Computed values

Mn3Co2IrSi6 (C2/m) was studied in r2SCAN meta-GGA, where its calculated band-gap energy equals 0.0 eV.
Within r2SCAN-L, AlFe2Cr (F-43m) is found to have a net magnetization of 1.7 μB per atom. In experiments on AlFe2Cr (Fm-3m), the saturation moment per atom is 0.3952 μB (2 K, SQUID).
MnCa2SbO6 (C2/m) was studied in PET-OMat-S+D3(BJ) (machine-learned potential) (remark: not the ground state), where its VRH shear modulus G equals 65.68 GPa, its polycrystalline Young's modulus (Hill) equals 169.8 GPa, its ν_VRH equals 0.293, its longitudinal wave speed c_L in a polycrystal equals 6.790 km s⁻¹, its v_t (polycrystal) equals 3.675 km s⁻¹ and its Debye characteristic temperature from elastic data equals 532.6 K.
BiSbTe (P4/nmm) was studied in DFT-LDA, where its volume equals 29 Å³ per atom.
Within PET-OMat-S (machine-learned potential), FeIr5Ta2 (Amm2) is found to have a VRH shear modulus G of 149.6 GPa, a polycrystalline Young's modulus (Hill) of 385.0 GPa, a ν_VRH of 0.287, a longitudinal wave speed c_L in a polycrystal of 5.075 km s⁻¹, a v_t (polycrystal) of 2.774 km s⁻¹ and a Debye characteristic temperature from elastic data of 375.8 K.
Within r2SCAN meta-GGA, Ru4Si3Ge (R3) (remark: doubtful: the gap is so narrow that the bands may be inverted) is found to have an electron band mass of 1.15 m_e.
Within MS1, SnPb3Se2Te2 (P4/mmm) (-0.75% strain applied along the [110] axis) is found to have a calculated band-gap energy of 0.0 eV.
Within DFT (PBEsol), PbTe2 (Pa-3) (remark: doubtful: the gap is so narrow that the bands may be crossed or inverted) is found to have a calculated band-gap energy of 0.1 eV.